[MACE-MPA-0 (machine-learned potential)] Cd2SnSiO6 (space group Fm-3m) (remark: without LO-TO splitting): highest phonon wavenumber at q = 0 (without LO–TO splitting) = 876 cm^-1
[PW91] intermetallic PtCd4 (space group P4/nbm) (remark: doubtful): DOS near E_F (about ±0.2 eV) = 0.275 states/eV per atom
[HSE] Pb2ZrTiO6 (space group P4mm): calculated E_gap = 3.07 eV
[r²SCAN] gallium aluminum nitride (Ga3AlN4) (space group Amm2), +2% [010] uniaxial strain, lateral dimensions fixed: calculated minimum direct energy gap = 2.461 eV [observed: Ga3AlN4 (alloy, P63mc): band gap = 3.95 eV (film, 106 nm, 300 K, spectroscopic ellipsometry)]
[GGA-PBEsol] intermetallic HfZn2Al (space group P4/mmm) (remark: without LO-TO splitting): highest phonon wavenumber at q = 0 (without LO–TO splitting) = 312 cm^-1
[WC] BiVO4 (bismuth vanadate) (space group P4/nbm), (001) in-plane biaxial strain of +2%, no out-of-plane cell relaxation: calculated E_gap = 1.51 eV
[AM05+U] intermetallic ErGa3 (space group Pm-3m), under an applied pressure of 15 GPa: average volume per atom = 15.7 A^3/atom [observed: ErGa3 (Pm-3m) at ambient pressure: volume = 18.67 Å³/atom (diffraction)]
[GGA-PBEsol] intermetallic MnFePtPd (space group Pmmm), using the MnFePtNi cell parameters: DOS near E_F (about ±0.2 eV) = 1.111 states/eV per atom, Fermi-surface average of v_F = 3.190 10⁵ m/s, spin polarization near the Fermi level = 35.09 %, largest atomic spin magnetic moment = 2.543 μ_B
[GGA-PBE] Pb2GaSbO6 (space group P4/mmm) (remark: doubtful): orientationally averaged effective hole mass (harmonic average) = 1.443 m0
[GGA-PBEsol] Hf2Sn2S7Se (space group Cm), biaxial ε_∥ = -2%, (001) plane: average volume per atom = 22.4 A^3/atom
[MACE-MPA-0 (machine-learned potential)] Fe3CoMn3 (space group Cm), +1% biaxial strain in the (100) plane, other dimensions held: E_strain = 1.787 meV atom⁻¹, average of the two in-plane principal stresses (tension taken as positive) = 2.481 GPa
[GLLB-SC] strontianite (SrCO3) (space group Pnma): electron band mass = 1.43 m0